DFT results

GeSb (R-3m), (0001) surface plane by DFT (r2SCAN) -> work function 4.97 eV
Zr10Ni4Pt6In6Sb3Te (P1) by DFT (r2SCAN) -> mean atomic volume 20.7 A^3/atom
C$_8$TiV$_7$ (Fm-3m) by DFT (r2SCAN) -> magnetic moment 0.00 Bohr magnetons per atom
RhSm$_4$Sn$_4$ (C2/m) by DFT (PBEsol) -> shear modulus μ 37 GPa, elastic modulus 97 GPa
As$_8$K$_2$Sn$_2$Zn$_7$ (P4$_2$/nmc) by r²SCAN+rVV10 -> B$_0$ 50 GPa
Cu$_2$Ga$_2$STe$_3$ (C2) by r²SCAN+rVV10 -> magnetic moment 0.00 Bohr magnetons per atom
KHf20Ta6C24Se4 (P2/m) by DFT (r2SCAN) -> ΔE$_f$ -1.04 eV/atom
BaSe$_2$ (P6$_3$/mmc) by HSE06+D3 -> calculated VBM–CBM gap 2.44 eV
Al$_2$CS (I-42d) by r²SCAN+rVV10 -> magnetic moment 0.00 Bohr magnetons per atom
NRh$_2$Zr$_2$ (P-3m1), (01-13) surface plane by DFT (r2SCAN) -> surface energy γ 1.45 J/m2
BiCs$_4$F$_{12}$Pb$_2$Tl (P-1), (121) surface plane by DFT (r2SCAN) -> semilocal IP 5.23 eV, electron affinity at the semilocal level 1.96 eV
HfZrN2Cl2 (R3m) by DFT (r2SCAN) -> crystal density 5.73 g/cm3, formation energy ΔE$_{cp}$ relative to the most competing phases 1 meV atom⁻¹, E$_{coh}$ 6.16 eV/atom
CsHg$_6$NbP$_{13}$ (P-3) by r²SCAN+rVV10 -> crystal density 6.12 g/cm3, formation energy ΔE$_{cp}$ relative to the most competing phases 217 meV atom⁻¹, E$_{coh}$ 2.76 eV/atom
Au$_2$Ta (Immm), (101) surface plane by DFT (r2SCAN) -> work function 4.97 eV
Na$_3$O$_6$Pr$_2$Y (C2/m) by r²SCAN+rVV10, without spin-orbit coupling, averaged at 300 K, over all directions -> direction-averaged hole mass 4.74 mₑ
B$_4$CdNi$_6$Zn (Cm) by DFT (r2SCAN) -> shear modulus μ 81 GPa, elastic modulus 214 GPa
Bi$_7$S$_{12}$Y (P2$_1$/m) by r²SCAN+rVV10 -> B$_0$ 40 GPa
GaInMn$_2$Ni$_4$ (P4/mmm) by DFT (r2SCAN) -> largest atomic magnetic moment 3.83 μ_B, saturation magnetisation μ_0M_s 1.07 T, magnitude of the spin polarization at the Fermi level 4 %, energy advantage of parallel spin alignment over the best alternative arrangement 48 meV per magnetic atom; vs expt.: GaInMn2Ni4 (alloy, Fm-3m): saturation moment per atom = 1.034 μB (6 K, SQUID magnetometry)
GaPt$_2$Se$_6$ (C2/m) by r²SCAN+D4 -> calculated VBM–CBM gap 0.00 eV
AlCoTa$_2$W$_6$ (P4/mmm) by DFT (r2SCAN) (remark: the magnetic order is undecided) -> magnetic moment 0.22 Bohr magnetons per atom
BCuTe$_2$ (Pna2$_1$) by r²SCAN+rVV10 -> calculated minimum vertical gap between the valence and conduction bands 1.37 eV
FeSi-type RuSi by DFT (r2SCAN) -> magnetic moment 0.00 Bohr magnetons per atom
As$_3$Br$_2$ClZn$_6$ (I2$_1$2$_1$2$_1$) by r²SCAN+rVV10 -> crystal density 4.70 g/cm3, formation energy ΔE$_{cp}$ relative to the most competing phases 29 meV atom⁻¹, E$_{coh}$ 2.49 eV/atom
Fe$_4$Hf$_3$NbSn$_4$ (P-43m) by DFT (r2SCAN) -> largest atomic magnetic moment 2.06 μ_B, saturation magnetisation μ_0M_s 0.35 T, magnitude of the spin polarization at the Fermi level 82 %, energy advantage of parallel spin alignment over the best alternative arrangement 33 meV per magnetic atom
NbSe$_8$Ti$_4$ (P-3m1) by DFT (r2SCAN) -> B$_0$ 59 GPa
RhNbO4 (Pna21) by HSEsol -> calculated VBM–CBM gap 2.72 eV
CaNdAlO4 (Pnma) by DFT (r2SCAN) -> B$_0$ 125 GPa
BInLa$_3$ (Pm-3m) by DFT (r2SCAN) -> B$_0$ 47 GPa
CdCu$_2$GeSe$_2$Te$_2$ (C2) by hybrid DFT (HSE06) -> calculated VBM–CBM gap 0.79 eV
Zr5CTe3 (C2/m) by DFT (r2SCAN) -> mean surface energy of the equilibrium morphology 0.61 J/m2, percentage of total facet area from the dominant form in the equilibrium morphology 49 %, particle flatness (Wulff model) 1.47, elongation of the crystal's equilibrium form 1.83, sphericity of the equilibrium crystal shape 0.79, formation energy E$_f$ of 5 nm NPs -0.735 eV/atom
GdAg12Cd11ZnGa11Te36 (Cm) by r²SCAN+rVV10 -> shear modulus μ 13 GPa, elastic modulus 35 GPa
K$_2$Sr$_8$Te$_9$ (P2/m) by vdW-DF-cx -> calculated VBM–CBM gap 1.24 eV